First-principles data

At the r2SCAN shifted to the HSE06 gap level, AgLaS₃Sr in Pnma, orthorhombic shows a refractive index in the long-wavelength limit of 2.47, a high-frequency relative permittivity of 6.09, a refractive index n (λ = 589 nm) of 2.64, a zero-frequency electronic birefringence Δn(0) of 0.009, a birefringence at a wavelength of 589 nm of 0.008 and a direct absorption edge (α = 1 μm⁻¹) of 2.77 eV. According to r2SCAN, As₆Ga₂Mg₅ in Pbam, orthorhombic has an atomic volume of 20.5 Å³/atom. According to r2SCAN, CGeMn₂ in P6₃/mmc, hexagonal has a real part ε_1 of the complex permittivity for 633 nm light of 9.1 and an Im(ε) at 633 nm of 28. According to r2SCAN, Ir₃NbO₁₂Rb₂ in C2, monoclinic has an atomic volume of 14.8 Å³/atom. At the r2SCAN+rVV10 level, Br₃Cs₃I₄Sn₂ in Imm2, orthorhombic shows a number of 5p electrons per cesium atom in filled states of 6.0, an occupied Cs 5p band center relative to the valence band maximum of -9.08 eV, a number of 5s electrons per tin atom in filled states of 1.9, an occupied Sn 5s band center relative to the valence band maximum of -6.22 eV, a number of 5p electrons per tin atom in filled states of 1.7 and a number of 5p electrons per iodine atom in filled states of 5.5. At the r2SCAN level, V2Fe3Zn2 in Cmmm shows a Zn NQCC (absolute value) of 5.42 MHz and a highest zero-field quadrupole resonance frequency of the Zn nuclei of 1.63 MHz. According to r2SCAN+rVV10, C₂₄H₂₈N₄O₄ in P1̄, triclinic has an electron band mass of 19.00 mₑ. According to r2SCAN, As₃BaMn₃ in P6₃/m, hexagonal has a net magnetization of 0.00 μ_B/atom. According to r2SCAN, ZrAg3In in Cmcm has a Zr 4d contribution to N(E_F) in states per eV per Zr atom of 0.94, an Ag 4d contribution to N(E_F) in states per eV per Ag atom of 0.047, an In 5s contribution to N(E_F) in states per eV per In atom of 0.015 and an In 5p contribution to N(E_F) in states per eV per In atom of 0.18. According to r2SCAN+rVV10, TlCdAsCl6 in P312 has an atomic volume of 29.0 Å³/atom. At the r2SCAN level, AgAl₁₂Sc₄ in Im3̄m, cubic shows a free-carrier plasma frequency of 3.29 eV, a √⟨v_F²⟩ of 4.85 ×10⁵ m/s and a λ × ρ_0 of 23.6 ×10⁻¹⁶ Ω m². At the r2SCAN level, Y2Cu5Ga5 in Pmmm shows a calculated energy gap of 0.00 eV. According to r2SCAN shifted to the HSE06 gap, LaMoO4Br in Pc has a refractive index in the long-wavelength limit of 2.14, a high-frequency relative permittivity of 4.59, a refractive index n (λ = 589 nm) of 2.21, a zero-frequency electronic birefringence Δn(0) of 0.059, a birefringence at a wavelength of 589 nm of 0.068 and a V_d of 23. According to r2SCAN, praseodymium diarsenide in P2₁/c, monoclinic has a hole effective mass along the b axis of 0.24 mₑ, an effective hole mass 28° away from the [101] direction of 0.30 mₑ and an effective hole mass 20° away from the [101̄] direction of 2.0 mₑ. At the r2SCAN+rVV10 level, Al₂SiTe₆ in C2/c, monoclinic shows an energy above hull (E_hull) of 119 meV atom⁻¹, a cohesive energy (E_coh) of 3.25 eV per atom, a mass density of 4.26 g/cc and a formation energy E_f calculated with spin–orbit coupling (SOC) of -0.204 eV per atom. According to r2SCAN, Ti2Pt3Cu2 in C2/m has a real part ε_1 of the complex permittivity for 633 nm light of 6.9 and an Im(ε) at 633 nm of 22. According to r2SCAN, AlBaMgSi₂ in I4̄m2, tetragonal has a free-carrier plasma frequency of 4.18 eV, a √⟨v_F²⟩ of 6.27 ×10⁵ m/s, a λ × ρ_0 of 18.2 ×10⁻¹⁶ Ω m², a lowest Drude plasma frequency of 3.09 eV, a maximum plasma frequency of 5.78 eV and a ρ × λ (best axis) of 9.92 ×10⁻¹⁶ Ω m². According to r2SCAN, CmZn₃As₃ in R3̄, rhombohedral has a V_zz at the Zn nucleus of -1.27 ×10²¹ V/m², a η_Q(Zn) of 0.95, a Zn NQCC (absolute value) of 3.76 MHz, a highest zero-field quadrupole resonance frequency of the Zn nuclei of 1.00 MHz, a V_zz at the As nucleus of 3.97 ×10²¹ V/m² and a η_Q(As) of 0.48. According to r2SCAN+U shifted to the HSE06 gap, CrInO₆Sr₃ in R3̄c, rhombohedral has a refractive index in the long-wavelength limit of 1.96, a high-frequency relative permittivity of 3.84, a refractive index n (λ = 589 nm) of 2.00, a zero-frequency electronic birefringence Δn(0) of 0.097, a birefringence at a wavelength of 589 nm of 0.109 and a V_d of 33. At the r2SCAN+rVV10 level, FePtSb₆ in C2/m, monoclinic shows a band gap pressure coefficient of 39.5 meV/GPa, a calculated ∂E_g/∂(ln V) of -3.88 eV, a calculated direct-gap volume deformation potential a_V of -3.88 eV and a B of 98.2 GPa. According to r2SCAN+U, Fe3O(TeO3)3Cl in P21/c has a ΔH_f of -1.38 eV per atom. At the r2SCAN + SOC level, CsFSTl₂ in P2₁/m, monoclinic shows a band gap E_g including spin-orbit coupling (r2SCAN) of 1.22 eV. At the r2SCAN level, CdThF6 in Fm-3m shows an atomic volume of 22.1 Å³/atom. According to r2SCAN+U, AlNaNpO₅ in C2/c, monoclinic has a number of 2p electrons per oxygen atom in filled states of 4.8 and an occupied O 2p band center relative to the valence band maximum of -1.96 eV. According to HSE06, BaO₆Si₂Sn in Cmcm, orthorhombic has a calculated smallest direct band-gap energy E_g,dir of 4.99 eV, a calculated band-gap energy (incl. SOC) of 4.63 eV and a calculated min. direct gap (incl. SOC) of 4.96 eV. According to HSE06, YSO in Pnma, orthorhombic has a calculated energy gap of 6.07 eV. As measured, Y2SiO5 (C2/c) has an optical gap of 6.69 eV (8 K). According to r2SCAN, Co₃Ga in Immm, orthorhombic has a ΔH_f of -0.09 eV per atom. According to r2SCAN, Au₆MgZn₁₂ in R3̄, rhombohedral has an imaginary part of the dielectric constant due to interband transitions at 3 eV of 12 and an imaginary part of the dielectric constant due to interband transitions at 5 eV of 3.3. At the r2SCAN level, CuNi₂Y₆ in Immm, orthorhombic shows an atomic volume of 24.2 Å³/atom. According to r2SCAN+U, O₆Sr₂WY in P2₁/c, monoclinic has a ratio of bulk modulus to shear modulus of 2.18, a longitudinal acoustic velocity of 5.99 km s⁻¹, a transverse wave speed c_T of 3.20 km s⁻¹, a mean acoustic wave velocity of 3.57 km s⁻¹, a Θ_D of 441 K and a minimal lattice thermal conductivity (k_min) of 1.2 W/mK. At the r2SCAN+rVV10 level, AsLa₆Se₅ in C2/m, monoclinic shows a color coordinate L* of 46, a CIELAB red-green coordinate a* of -3, a colour coordinate b* of -3 and a CIELAB chroma C* of 4. At the r2SCAN level, Dy₂Rh₃Si₅ in C2/c, monoclinic shows an imaginary part of the dielectric constant due to interband transitions at 0.5 eV of 57, an imaginary part of the dielectric constant due to interband transitions at 0.75 eV of 36, an imaginary part of the dielectric constant due to interband transitions at 1 eV of 28, an imaginary part of the dielectric constant due to interband transitions at 1.25 eV of 26, an imaginary part of the dielectric constant due to interband transitions at 1.5 eV of 19 and an imaginary part of the dielectric constant due to interband transitions at 2 eV of 15.